Computed values

Ba2Bi3 in Immm, orthorhombic, (010) surface, slab thickness = 11.7 Å; revPBE+D3(BJ); work function 3.6 eV
TaMo3S4Se4 in P3m1, trigonal; GGA-PBE (remark: doubtful: the average over energy may be far from the value at the Fermi level itself, and can even change the other way); DOS within ~0.4 eV of EF 0.206 states/eV per atom
lithium metasilicate (Li2SiO3) in Cmc2_1, orthorhombic, (110) surface, slab thickness = 13.7 Å; GGA-PBE (remark: doubtful: it includes the strain energy of another functional's geometry); specific surface energy 1.5 J/m2
wurtzite MgTe in P63mc, neutral H interstitial, 36-atom cell; r2SCAN meta-GGA (remark: doubtful: the moment doesn't fit the electron count, so bands are partly filled on this k-mesh); net spin magnetic moment per cell 0.644 μ_B; largest local magnetic moment (spin contribution) 0.065 μ_B
Ge8S4Te3Se in Cm; DFT-LDA (remark: doubtful: it includes the strain energy of another functional's geometry); formation energy from the elements -0.2 eV atom⁻¹
InAlO3 in R32; HSE06@PBE; calculated band gap Eg 3.9 eV
niobium arsenide (NbAs) in I4_1md, tetragonal, substitutional zirconium impurity at the niobium site, 25% Zr-doped; GGA-PBE; unit-cell edge length a 3.504 Å; lattice parameter c 11.99 Å; ⟨d⟩ from the doped site to its 6 NNs 2.692 Å; volume change per atom 3.885 %
PbSnSb2 in R3m, rhombohedral, (11-20) surface, slab thickness = 8.3 Å; GGA-PBE (remark: doubtful); DOS within ~0.2 eV of EF 0.358 states/eV per atom
Ti5VC6 in C2/m, monoclinic, (010) surface, slab thickness = 13.6 Å; PET-OMat-S (machine-learned potential); specific surface energy 3.3 J/m2
Mg2GeSiO6 in R3, rhombohedral, neutral missing germanium atom, 40-atom supercell, referenced to the pure elements; GGA-PBE; E_f 10.0 eV
AlZn in P-6m2, Ag substituting for Al, 1 in 18; PBE+D3 (remark: doubtful); DOS within ~0.4 eV of EF 0.328 states/eV per atom
AlSi5Ge6 in P3m1, trigonal, short dopant–dopant distance; GFN1-xTB (tight binding); pair interaction energy (negative = attractive) 0.441 eV
MoAs in P63/mmc; GGA-PBEsol; DOS within ~0.2 eV of EF 0.479 states/eV per atom
ordered Sn0.75Ge0.25O2 in Pmmm, orthorhombic, neutral missing tin atom (site 2 of 3), 24-site supercell; r2SCAN+rVV10; net spin magnetic moment per cell 3.998 μ_B; largest local magnetic moment (spin contribution) 0.528 μ_B
InGaMgO4 in R3m, rhombohedral, (11-20) surface, slab thickness = 6.6 Å; DFT-LDA; avg. NN distance rNN 1.930 Å; vertical distance between the film's topmost and bottommost nuclei 5.219 Å; shortest interatomic contact 1.836 Å
trichromium silicide (Cr3Si) in Pm-3n, cubic, substitutional gallium impurity at the silicon site, 12.5% Ga-doped; GGA-PBE; DOS within ~0.4 eV of EF 0.703 states/eV per atom
SiGe in P3m1, (11-20) surface, 3.9 Å film, hydrogen-capped; GGA-PBE; CBM depth below vacuum 2.6 eV
Mg5In2 in C2/m; DFT-LDA; DOS within ~0.4 eV of EF 0.374 states/eV per atom
PtNi5 in C2/m, monoclinic; GGA-PBEsol; DOS within ~0.2 eV of EF 1.601 states/eV per atom; spin polarisation near the Fermi level -76.36 %; largest local magnetic moment (spin contribution) 0.764 μ_B
Mg17La2 in P6_3/mmc, hexagonal, substitutional indium impurity at the magnesium site (12-fold site), 1 of 34 replaced; GGA-PBE; DOS within ~0.4 eV of EF 0.449 states/eV per atom
HfGe2SiO8 in Cmmm, orthorhombic; LAK (remark: doubtful: it includes the strain energy of another functional's geometry); formation energy from the elements -2.6 eV atom⁻¹
BaSrAl8 in C2/m, In substituting for Al (site 3 of 3), 1 in 24; PBE+D3(BJ) (remark: doubtful: it includes the strain energy of another functional's geometry); energy of substitution 0.0 eV
ordered In0.5Al0.5N in P3m1, trigonal, (11-20) surface, slab thickness = 8.3 Å; PBEsol+D3; calculated minimum direct band gap 0.979 eV [expt.: In0.5Al0.5N (alloy, wurtzite, P63mc): optical gap = 2.56 eV (film, sputtered on sapphire, degenerate n-type 10^20-10^21 cm-3, Burstein-Moss shifted)]
gamma-gallium selenide; PBE+D3(BJ); calculated band gap Eg 0.8 eV [expt.: band gap = 2.0 eV]
ordered NiGe0.5Si0.5 in P2_1/m, monoclinic, (010) surface, slab thickness = 3.4 Å; GGA-PBE; avg. NN distance rNN 2.257 Å; vertical distance between the film's topmost and bottommost nuclei 3.102 Å; shortest interatomic contact 2.215 Å
HfSn2S4Se2 in Cm, monoclinic, two-dimensional (2D) nanosheet, 1 monolayer; PET-OMAD-S+D3(BJ) (machine-learned potential); formation energy from the elements -0.7 eV atom⁻¹
HfGeSn2O8 in Immm, orthorhombic; MACE-MPA-0 (machine-learned potential); transverse elastic wave velocity in the polycrystal 3.522 km s⁻¹; ΘD (elastic) 511.6 K
AuInTe2 in P3m1, (11-20) surface, 4.6 Å film; DFT-LDA; ionization potential (IP) 5.4 eV
ZrTi2N3 in P-3m1, trigonal, (10-10) surface, slab thickness = 10.6 Å; WC (remark: doubtful: it includes the strain energy of another functional's geometry); specific surface energy 2.8 J/m2
ordered Sc0.5In0.5N in Pmmn, orthorhombic, (010) surface, slab thickness = 9.1 Å; HSE06 hybrid DFT; calculated minimum direct band gap 2.896 eV
Si2GeN4 in P21/m, neutral Ge-on-Si antisite (site 1 of 2), 28-atom cell; r2SCAN meta-GGA; average outward displacement of the defect's nearest neighbors 0.075 Å; maximum host-atom displacement 0.084 Å
1T-hafnium diselenide, two-dimensional (2D) nanosheet, 1 monolayer; DFT-LDA; CBM depth below vacuum 5.3 eV